{"compound": "ScInO3", "space_group": "P63/mmc", "method": "r²SCAN", "remark": "without LO-TO splitting", "highest zone-center phonon [cm⁻¹]": 651}
{"compound": "Ba(BF4)(PF6)", "space_group": "P-62m", "method": "r²SCAN", "remark": "has imaginary modes; without LO-TO splitting", "highest zone-center phonon [cm⁻¹]": 1122}
{"compound": "Ag2SnSeS2", "space_group": "Cmc21", "method": "r2SCAN+rVV10", "remark": "without LO-TO splitting", "highest zone-center phonon [cm⁻¹]": 364}
{"compound": "Cd2Sn2As3P", "space_group": "C2", "method": "r2SCAN+rVV10", "remark": "without LO-TO splitting", "highest zone-center phonon [cm⁻¹]": 325}
{"compound": "beta-Mg2V2O7", "method": "r²SCAN", "remark": "without LO-TO splitting", "highest zone-center phonon [cm⁻¹]": 1040}
{"compound": "Sr2CdAs2", "space_group": "Cmc21", "method": "r2SCAN+rVV10", "remark": "without LO-TO splitting", "highest zone-center phonon [cm⁻¹]": 183}
{"compound": "Ba3MgSb2O9", "space_group": "P-3m1", "method": "r²SCAN", "remark": "without LO-TO splitting", "highest zone-center phonon [cm⁻¹]": 741}
{"compound": "Tl2Sr3I8", "space_group": "C2/m", "method": "r2SCAN+rVV10", "remark": "without LO-TO splitting", "highest zone-center phonon [cm⁻¹]": 140}
{"compound": "TiPN3", "space_group": "C2/c", "method": "r²SCAN", "remark": "has imaginary modes; without LO-TO splitting", "highest zone-center phonon [cm⁻¹]": 1022}
{"compound": "Na2NiH6", "space_group": "Fm-3m", "method": "r²SCAN", "remark": "without LO-TO splitting", "highest zone-center phonon [cm⁻¹]": 2012}
{"compound": "Ca3NiMnO6", "space_group": "R-3c", "method": "r2SCAN+U", "remark": "without LO-TO splitting", "highest zone-center phonon [cm⁻¹]": 670}
{"compound": "BaAgNbSe4", "space_group": "P21/m", "method": "r2SCAN+rVV10", "remark": "has imaginary modes; without LO-TO splitting", "highest zone-center phonon [cm⁻¹]": 335}
{"compound": "BeP2", "space_group": "P21/c", "method": "r²SCAN", "remark": "without LO-TO splitting", "highest zone-center phonon [cm⁻¹]": 663}
{"compound": "hexagonal RbMgF3", "method": "r²SCAN", "remark": "without LO-TO splitting", "highest zone-center phonon [cm⁻¹]": 534}
{"compound": "CaLaAgF6", "space_group": "P3", "method": "r²SCAN", "remark": "without LO-TO splitting", "highest zone-center phonon [cm⁻¹]": 396}
{"compound": "Na2Gd2MgSi4O12F2", "space_group": "P21/c", "method": "r²SCAN", "remark": "without LO-TO splitting", "highest zone-center phonon [cm⁻¹]": 1090}
{"compound": "CuCr5S8", "space_group": "F-43m", "method": "r²SCAN", "remark": "has imaginary modes; without LO-TO splitting", "highest zone-center phonon [cm⁻¹]": 377}
{"compound": "Ta8W", "space_group": "I4/mmm", "method": "r²SCAN", "remark": "without LO-TO splitting", "highest zone-center phonon [cm⁻¹]": 155}
{"compound": "CuGa5S8", "space_group": "C2", "method": "r²SCAN", "remark": "without LO-TO splitting", "highest zone-center phonon [cm⁻¹]": 387}
{"compound": "MnFeF5", "space_group": "C2/c", "method": "r2SCAN+U", "remark": "without LO-TO splitting", "highest zone-center phonon [cm⁻¹]": 598}
{"compound": "BaHfN2", "space_group": "I-42d", "method": "r²SCAN", "remark": "has imaginary modes; without LO-TO splitting", "highest zone-center phonon [cm⁻¹]": 818}
{"compound": "CaInGaF6", "space_group": "P312", "method": "r²SCAN", "remark": "without LO-TO splitting", "highest zone-center phonon [cm⁻¹]": 506}
{"compound": "Cs3MnO3", "space_group": "P-1", "method": "PBEsol+U", "remark": "without LO-TO splitting", "highest zone-center phonon [cm⁻¹]": 585}
{"compound": "CdGeO3 ilmenite", "space_group": "R-3", "method": "r²SCAN", "remark": "without LO-TO splitting", "highest zone-center phonon [cm⁻¹]": 704}
{"compound": "TiO2(B)", "space_group": "C2/m", "method": "r²SCAN", "remark": "without LO-TO splitting", "highest zone-center phonon [cm⁻¹]": 850, "observed": "TiO2 (C2/m): highest zone-centre phonon = 857 cm⁻¹ (nanostructure, Raman spectroscopy)"}
{"compound": "Cr3W(PO4)6", "space_group": "P1", "method": "r2SCAN+U", "remark": "without LO-TO splitting", "highest zone-center phonon [cm⁻¹]": 1183}
{"compound": "strontium hexaaluminate (SrAl12O19)", "method": "r²SCAN", "remark": "has imaginary modes; without LO-TO splitting", "highest zone-center phonon [cm⁻¹]": 887}
{"compound": "CoSeO3·H2O", "space_group": "P21/c", "method": "r2SCAN+U+rVV10", "remark": "without LO-TO splitting", "highest zone-center phonon [cm⁻¹]": 3592}
{"compound": "ZnTe", "space_group": "P6422", "method": "r2SCAN+rVV10", "remark": "without LO-TO splitting", "highest zone-center phonon [cm⁻¹]": 198, "observed": "ZnTe (F-43m): highest zone-centre phonon = 176.8 cm⁻¹ (inelastic neutron scattering at room temperature)"}
{"compound": "LaIr3", "space_group": "R-3m", "method": "r²SCAN", "remark": "has imaginary modes; without LO-TO splitting", "highest zone-center phonon [cm⁻¹]": 221}
{"compound": "Ca2Pd2Al", "space_group": "C2/c", "method": "r²SCAN", "remark": "without LO-TO splitting", "highest zone-center phonon [cm⁻¹]": 328}
{"compound": "TiAt2", "space_group": "P-3m1", "method": "r2SCAN+rVV10", "remark": "without LO-TO splitting", "highest zone-center phonon [cm⁻¹]": 197}